At the PBEsol level, AgCu4NiSn2 [R3m] (at 4 GPa) shows a V/N of 14.0 Å³ per atom. According to PBEsol, a sheet of Y2OSe2 (remark: doubtful: the gap is so narrow that the bands may be crossed or inverted) has a calculated band gap Eg of 0.04 eV. According to LDA, WReS2Se2 [P-6m2] (at 2 GPa) (remark: doubtful) has a total DOS at the Fermi energy of 0.792 states/eV per atom. According to PBEsol, ScGeSe2I [I-4m2] (-2.4% biaxial strain in the (001) plane) has an energy difference ΔE with respect to the unstrained lattice of 7.395 meV atom⁻¹ and an average in-plane normal stress (+ tensile, − compressive) of -1.769 GPa. According to rSCAN, CuS2 [Pa-3] (-3% uniaxial strain along [111]) has an electronic DOS in a window of about ±0.4 eV centered on the Fermi energy of 0.495 states/eV per atom. According to CHGNet 0.3.0 (machine-learned potential), Hf4TiN5 [I4/mmm] has a V/N of 11.3 Å³ per atom. According to MACE-MPA-0 (machine-learned potential), MgZnSe2 [P3m1] has a Hill shear modulus of 20.86 GPa, a Young's modulus (Voigt–Reuss–Hill average) of 55.03 GPa, a C11 of 80.83 GPa, a C12 of 40.09 GPa, a C13 of 30.43 GPa and a C33 of 93.12 GPa. At the PBE+D3(BJ) level, Hf4ZrSe10 [P-3m1] (-1.2% biaxial strain in the (0001) plane) shows an energy difference ΔE with respect to the unstrained lattice of 3.271 meV atom⁻¹ and an average in-plane normal stress (+ tensile, − compressive) of -1.780 GPa. According to PBE, Sr2CuO3 [Immm] has an electronic DOS in a window of about ±0.2 eV centered on the Fermi energy of 0.122 states/eV per atom. According to PBEsol, Re2SeTe3 [P3m1] (remark: doubtful: it includes the strain energy of another functional's geometry) has a heat of formation of 0.13 eV per atom. According to MS2, MgCuMn4O8 [F-43m] (remark: doubtful) has an electronic DOS in a window of about ±0.4 eV centered on the Fermi energy of 0.480 states/eV per atom and a spin polarization around the Fermi energy of -99.84 %. At the PBEsol level, HfTaSi [Pnma] shows an electronic DOS in a window of about ±0.4 eV centered on the Fermi energy of 0.502 states/eV per atom, a Hill shear modulus of 99.02 GPa, a Young's modulus (Voigt–Reuss–Hill average) of 251.4 GPa, a Poisson's ratio (Voigt–Reuss–Hill average) of 0.269, an isotropic aggregate VP of 5.017 km s⁻¹ and an isotropic aggregate VS of 2.818 km s⁻¹. At the MACE-MPA-0 (machine-learned potential) level, ScInN2 [C2/m] (+2.25% biaxial strain in the (001) plane) shows an energy difference ΔE with respect to the unstrained lattice of 13.66 meV atom⁻¹ and an average in-plane normal stress (+ tensile, − compressive) of 7.625 GPa. According to LDA, HgZnS2 [P3m1] (-3% biaxial strain in the (0001) plane) has an ε⊥ (normal to the (0001) plane) of 2.397 %. At the PBEsol level, RuIr2NbO8 [Imm2] (+4.5% shear strain between [100] and [010]) shows an electronic DOS in a window of about ±0.4 eV centered on the Fermi energy of 0.418 states/eV per atom, an energy difference ΔE with respect to the unstrained lattice of 1.733 meV atom⁻¹ and a shearing stress (τ) of 1.190 GPa. At the PBE level, AuCu3-type ScIn3 [Pm-3m] shows a frequency of the lowest Γ-point optical mode (negative values denote imaginary frequencies) of 85.64 cm^-1. At the PBE+D4 level, MgAl3 [Cmmm] (-1.5% biaxial strain in the (001) plane) shows a V/N of 17.0 Å³ per atom. According to PBEsol, ReRu4Ir3 [P3m1] (-3% biaxial strain in the (11-20) plane, other dimensions held) has an average nearest-neighbor distance of 2.574 Å, a distance from ruthenium to the closest atom in its first coordination shell of 2.526 Å and a longest Ru bond length in the first coordination shell of 2.712 Å. At the HSE06@PBE level, MgCdPb2O4 [Pm] (+1.8% shear strain between [001] and [010]) shows a calculated smallest valence-to-conduction band gap at the same k-point of 3.114 eV. According to GW (G0W0@PBE), hexagonal La2O3 [P-3m1] has a calculated band gap Eg of 5.40 eV. As measured, it has a band gap of 5.4 eV. According to r2SCAN, a sheet of MoWS2Te2 has a heat of formation of -0.48 eV per atom. According to PBE, MgMnSe2 [Cm] (on the lattice of MgMnS2) has an average Fermi velocity of 2.710 10⁵ m/s, a spin polarization around the Fermi energy of -0.07 % and a max. atomic spin moment ms of 4.129 μ_B. According to PBEsol, LiTaO3 [Cmcm] has a V/N of 13.9 Å³ per atom. Experiment gives LiTaO3 (R3c) a volume of 10.57 Å³/atom (293 K, diffraction). At the r2SCAN level, Ru2RhPt [P3m1] (remark: doubtful: it includes the strain energy of another functional's geometry) shows a heat of formation of 0.04 eV per atom. According to PET-OMat-S (machine-learned potential), FePb2TaO6 [Fm-3m] (+2% biaxial strain in the (111) plane) has an energy difference ΔE with respect to the unstrained lattice of 4.540 meV atom⁻¹ and an average in-plane normal stress (+ tensile, − compressive) of 2.696 GPa. According to r2SCAN, GeSiO4 [P2_1] (remark: doubtful) has a reciprocal of the direction-averaged inverse hole effective mass of 2.801 mₑ. According to PBEsol, diamond cubic Sn (+3% uniaxial strain along [111]) has a unit cell dimension a of 6.559 Å, a density ρ of 5.593 g/cm^3, an average nearest-neighbor distance of 2.834 Å, a distance from tin to the closest atom in its first coordination shell of 2.834 Å, a longest Sn bond length in the first coordination shell of 2.861 Å and an average lateral strain of -0.683 %. As measured, unstrained Sn (grey tin, Fd-3m) has a density of 5.75 g/cm³ (293 K). As measured, unstrained Sn (α, Fd-3m) has a = 6.47 Å. At the r2SCAN level, LiCuV2O6 [C2/c] shows a max. atomic spin moment ms of 0.000 μ_B. According to SevenNet-0 (machine-learned potential), CoPtCu2 [Pmmm] (remark: doubtful: it relaxed to a cell whose proportions differ from the given one's by over 8%) has a heat of formation of 0.00 eV per atom. According to PET-MAD-S 1.6 (machine-learned potential), NbC [F-43m] (remark: without LO-TO splitting) has a highest Γ-point phonon frequency of 597 cm^-1. Experimentally, NbC (Fm-3m) has a zone-centre TO phonon of 17 THz (zone-centre optical mode, TO and LO not distinguished). According to MACE-MPA-0 (machine-learned potential), Hf2ZrS6 [Immm] (remark: without LO-TO splitting) has a highest Γ-point phonon frequency of 267 cm^-1. At the r2SCAN level, Na4Li2FeO4 [P4_2/nmc] shows a max. atomic spin moment ms of 3.600 μ_B.